Simulation summary

Compound, Symmetry, Case, Functional, Remark, Result, experimental value
AgAl3Cu2In, Amm2, -, mBEEF, doubtful: it includes the strain energy of another functional's geometry, E_f -0.01 eV per atom, -
Co2Ge2U, I4/mmm, -, PBEsol, -, atomic volume 15.1 Å^3/atom, volume 15.81 Å³/atom (diffraction)
In2Ga3As4Sb, R3m, -, PET-OMat-S (machine-learned potential), -, minimum optical phonon frequency ω_min at the Γ point (imaginary modes negative) 31.24 cm^-1, -
Ru3CoNiAl5, P4mm, at 8 GPa, r2SCAN, -, atomic volume 12.2 Å^3/atom, -
silver phosphide, Pm-3m, -, HSE06, -, calculated E_gap 1.98 eV, -
CO2, R-3m, at 0.5 GPa, mTASK, -, strong-absorption edge at α = 10 × 10⁴ cm⁻¹ 10.26 eV; optical reflectance for 589 nm light 3.010 %; real part of the complex refractive index at 589 nm 1.420; extinction coefficient k at 589 nm 0.000; real part of the complex refractive index at 193 nm 1.523; extinction coefficient k at 193 nm 0.000, "CO2 (solid, Pa-3) at ambient pressure: refractive index 1.41 (at 589 nm)"
Au6GeIn, Fmmm, -, MGGAC, -, calculated E_gap 0.00 eV, -
CaHg2MgS7Zn3, Cm, under 1.5 GPa, HSE06, -, calculated E_gap 2.46 eV, -
PtS8Sn2Zr, P3m1, -, HSE06, -, calculated E_gap 1.40 eV, -
CdI2-type nickel dioxide, -, -1.6% [1-100] uniaxial strain, rVV10, doubtful: it relaxed to a cell whose proportions differ from the given one's by over 8%, electron band mass 0.75 m_0, -
In6NP2Sn6, C2/m, -, PET-OMat-S (machine-learned potential), -, bulk modulus 39 GPa, -
Hf5N4, R-3m, -, r2SCAN, -, calculated E_gap 0.00 eV, -
AuHf2Ni2, P4/mbm, -2% biaxial strain parallel to (100), PET-OMat-S (machine-learned potential), -, E(ε) − E(0) 9.654 meV atom⁻¹; average in-plane stress (tensile positive) -4.812 GPa, -
BiCuSn, R-3m, under 1.5 GPa, r2SCAN, doubtful, electronic DOS in a window of about ±0.2 eV centered on the Fermi energy 0.359 states/eV per atom, -
AlCu2GaO4, P-3m1, "(0001)-plane biaxial strain: +1.6%, cell clamped out of plane", revTPSS, doubtful, directionally averaged hole effective mass (harmonic mean) 4.200 m_0, -
NbMoSe4, Pm, -, HSE06+D3(BJ), -, calculated E_gap 0.00 eV, -
AgAl4Au3O8, Imm2, -, r2SCAN, doubtful, directionally averaged hole effective mass (harmonic mean) 0.481 m_0, -
Al2As3Ga4Sb3, P3m1, +3% biaxial strain parallel to (0001), r2SCAN, -, lattice parameter a 4.310 Å; c-axis lattice parameter 20.25 Å; calculated density 4.706 g/cc; mean nearest-neighbour distance 2.546 Å; minimum distance from Ga to its nearest neighbors 2.457 Å; maximum first-shell Ga–neighbour separation r_max 2.658 Å, -
CdCu2GeS2Te2, Ama2, -, r2SCAN, -, electronic DOS in a window of about ±0.4 eV centered on the Fermi energy 0.104 states/eV per atom; E − E(Fmm2 ordering) 28.59 meV atom⁻¹, -
arsenic triselenide, C2/m, under 1.5 GPa, rev-vdW-DF2, doubtful, electron band mass 0.19 m_0, As2Se3 (phase not stated) at ambient pressure: electron mass 0.36 m_e
CaNiF5, Immm, -, SevenNet-0 (machine-learned potential), doubtful: it relaxed to a cell whose proportions differ from the given one's by over 8%, bulk modulus 63 GPa, -
CoCu3Ti4, Pmm2, with the lattice vectors of Sc4CoCu3, PBEsol, -, electronic DOS in a window of about ±0.2 eV centered on the Fermi energy 1.355 states/eV per atom, -
MgZrTe2, P63/mmc, at 2 GPa, LDA, doubtful: the gap is so narrow that the bands may be inverted, electron band mass 0.56 m_0, -
Mg3Cd2ZnTe6, P-4m2, -, PBEsol+D3, -, calculated E_gap 1.51 eV, -